Calculated properties

1. Th₃Au₄ (R3̄): optB86b-vdW calculated band gap 0.0 eV
2. LiInTe₂ (R3m): GGA-PBE calculated band gap 0.0 eV [measured: LiInTe2 (chalcopyrite, I-42d): band gap 1.46 eV]
3. zinc blende BP, +3% biaxial strain in the (001) plane, other dimensions held: B3LYP calculated band gap 2.3 eV [measured: unstrained BP (F-43m): band gap 2.1 eV]
4. Sr₂TiSnO₆ (I4/m): GGA-PBE calculated band gap 2.8 eV
5. ordered Sc₀.₅Al₀.₅N (P3m1), on the lattice of AlGaN2: GW (G₀W₀@PBEsol) calculated band gap 4.4 eV
6. In6Te2Se3S (Cm), -4.5% biaxial strain in the (010) plane, other dimensions held: PBE+D3(BJ) calculated band gap 0.4 eV
7. CrWN₂ (P3m1), P3m1 order with 6% unlike pairs: GGA-PBEsol calculated band gap 0.0 eV
8. Hf₂Ti₂AlN₃ (P3̄m1), at 8 GPa: PW91 calculated band gap 0.0 eV
9. LiInO2 (I41/amd), +2.4% biaxial strain in the (001) plane: SCAN calculated band gap 2.5 eV [measured: unstrained LiInO2 (tetragonal, I41/amd): band gap 4.0 eV (powder, UV-vis diffuse reflectance)]
10. ordered Si₀.₅Ge₀.₅ (P6₃mc), -4.5% biaxial strain in the (0001) plane: r²SCAN (remark: doubtful: the gap is so narrow that the bands may be crossed or inverted) calculated band gap 0.1 eV [measured: Si0.5Ge0.5 (alloy, amorphous): optical gap 1.43 eV (film, hydrogenated a-Si,Ge:H, about 50 at.% Ge, magnetron sputtered, Tauc plot)]
11. ordered Ge₀.₅Si₀.₅O₂ (C2), at 3 GPa: HSE06@PBE calculated band gap 6.2 eV
12. BiMnO₃ (P4mm), at 6 GPa: GGA-PBEsol calculated band gap 0.0 eV [measured: BiMnO3 (monoclinic distorted perovskite, C2/c) at ambient pressure: band gap 0.9 eV (powder, soft X-ray emission and absorption)]
13. AgBeP (P4/nmm): GGA-PBEsol calculated band gap 0.0 eV
14. Ca₃SiSe (Imma), -2% biaxial strain in the (001) plane: r²SCAN calculated band gap 0.6 eV
15. YGaAl₂N₄ (P4̄2m), on the lattice of ScGaAl2N4: GW (G₀W₀@PBE) calculated band gap 3.3 eV
16. Sn₃S₄Se₂ (P3̄m1): rVV10 calculated band gap 0.7 eV
17. TiTaCN (R3m), at 2 GPa: r²SCAN calculated band gap 0.0 eV
18. TiNbN2 (P4/mmm), -1% uniaxial strain along [110]: GGA-PBE calculated band gap 0.0 eV
19. beta-Sn, -2.4% uniaxial strain along [110], other dimensions held: GGA-PBE calculated band gap 0.0 eV [measured: unstrained Sn (I41/amd): band gap 0 eV (a metal, no gap)]
20. Co2PtNi (Pmmm), on the lattice of Co2PtPd: GGA-PBE calculated band gap 0.0 eV
21. ordered Mg₀.₈Zn₀.₂O (R3̄m), -1.5% uniaxial strain along [0001]: vdW-DF calculated band gap 3.9 eV
22. CO₂-V: PBE+D3(BJ) calculated band gap 7.7 eV
23. Ga3AlP2As2 (Pm), -0.8% biaxial strain in the (001) plane: HSE06@PBE calculated band gap 1.9 eV
24. cubic PbHfO₃: HSE calculated band gap 3.5 eV [measured: PbHfO3 (perovskite, Pbam): band gap 3.4 eV (optical measurement)]